Calculated properties

## In2Ag4Ca3 [C2/m], -1.2% [100] uniaxial strain
PBEsol results
density of states within about 0.2 eV of the Fermi energy: 0.559 states/eV per atom
energy difference ΔE with respect to the unstrained lattice: 0.379 meV atom⁻¹
stress along the uniaxial loading direction (positive for tension): -0.465 GPa

## PdPtFe4 [F-43m], -1% [001] uniaxial strain
MACE-MPA-0 (machine-learned potential) results
average volume per atom: 13.1 Å³ per atom

## SnAgMn2S4 [I-4]
v2-sregTM results
magnetic moment per atom: 0.00 Bohr magnetons per atom

## Ag4Mg2CaSr [Pmm2], -1.2% (010) biaxial strain
r²SCAN results
average volume per atom: 24.2 Å³ per atom

## CoPtNi3Al3 [P4mm]
HSE06 results
calculated band gap: 0.00 eV

## Ga8Ni3CoSr4 [Cm]
HSE06 results
ΔE_f: -0.39 eV/atom

## SnCs2Cl2At2 [I4/mmm], at p = 1 GPa
mTASK results
electron effective mass m*: 0.30 m_e

## AlAuTe2 [I-42d]
optPBE-vdW results
bulk modulus B: 48 GPa

## Ta2Mg2O7 [C2/m], -1.5% [100] uniaxial strain
r²SCAN results
average volume per atom: 13.5 Å³ per atom

## Pd4Mn [P-1], +1% [010] uniaxial strain
PET-OMat-S (machine-learned potential) results
average volume per atom: 15.3 Å³ per atom

## CdO [Fm-3m], -1.5% uniaxial strain along [001]
SCAN results
average volume per atom: 13.1 Å³ per atom
experimental value: unstrained CdO (Fm-3m): volume = 12.95 Å³/atom (diffraction)

## Pd7Pb [Fm-3m]
r2SCAN+SOC results
average volume per atom: 15.8 Å³ per atom

## WNbGe [P4/nmm], in the unit cell of ZrWGe
r²SCAN results
nearest-neighbor distance averaged over all atoms: 2.721 Å
average of the 5 shortest interatomic distances from the Nb site: 2.747 Å

## Ni3Au [P63/mmc]
AM05 results
magnetic moment per atom: 0.37 Bohr magnetons per atom
experimental value: Ni0.75Au0.25 (alloy, Fm-3m): saturation moment per atom = 0.32 μB (quenched solid solution, from saturation magnetisation extrapolated to 0 K)

## Ni8ZrHfAs4 [Cmmm], -2% (100) biaxial strain
PBEsol results
average volume per atom: 12.7 Å³ per atom

## NiGeO3 [Cmcm]
CHGNet 0.3.0 (machine-learned potential) results
bulk modulus B: 163 GPa

## CuNCO [Cm]
LDA results
electron effective mass m*: 1.55 m_e

## InCuS [R-3m]
r²SCAN results
ΔE_f: -0.11 eV/atom

## Fe6InGaB [P-6], no spin
PBEsol results
density of states within about 0.2 eV of the Fermi energy: 1.910 states/eV per atom
energy relative to the ferromagnetically initialized state: 321.2 meV per Fe atom

## La2OsRhSi4 [Amm2], +1% uniaxial strain along [100]
PBEsol results
average volume per atom: 18.7 Å³ per atom

## MnLi2SiSe4 [I-42m], +0.75% (001) biaxial strain
HSE06 results
lattice parameter a: 5.704 Å
c-axis length: 11.52 Å
crystal density: 3.658 g/cc
nearest-neighbor distance averaged over all atoms: 2.383 Å
shortest Mn nearest-neighbour distance: 2.600 Å
distance from Mn to its farthest first-shell neighbor: 2.600 Å

## In5Fe2Zr [I4/mmm]
PBEsol results
average volume per atom: 18.6 Å³ per atom

## Co2Ni2Mo3Ta [Fmm2]
PET-OMat-S (machine-learned potential) results
lowest Γ-point phonon frequency excluding acoustic modes (imaginary reported as negative): 87.99 1/cm

## SnGe3Si6 [Imm2]
PBEsol results
bulk modulus B: 79 GPa

## AuV [Pm-3m]
PET-OMat-S (machine-learned potential) results
remark: without LO-TO splitting
top zone-centre optical mode: 159 1/cm

## Al2Co2Ir2CuHf [P-4m2]
PBEsol results
ΔE_f: -0.56 eV/atom

## PtMo [Pmma], +3% biaxial strain parallel to (001), zero out-of-plane strain
r²SCAN results
nearest-neighbor distance averaged over all atoms: 2.811 Å
shortest Pt nearest-neighbour distance: 2.811 Å
distance from Pt to its farthest first-shell neighbor: 2.853 Å

## Nb4TaAs5 [R-3m], at p = 6 GPa
PBEsol results
density of states within about 0.2 eV of the Fermi energy: 0.805 states/eV per atom

## Sn2Ca3BaSb4 [C2], at p = 4 GPa
r²SCAN results
distance from Ca to its farthest first-shell neighbor: 3.439 Å
ΔV/V: -7.736 %

## NaCl-type BaS, +1.6% (111) biaxial strain
mBEEF results
calculated lowest direct band-gap energy E_dir: 3.103 eV
experimental value: unstrained BaS (NaCl type, Fm-3m): smallest direct gap = 3.94 eV (single crystal, 2 K, direct gap at X point)

## HfFe4Pt [F-43m], spins tetrahedral
LDA results
magnetic moment per atom: 0.00 Bohr magnetons per atom

## In2CaSb [P4/mmm], at p = 4.5 GPa
PBEsol results
density of states within about 0.2 eV of the Fermi energy: 0.433 states/eV per atom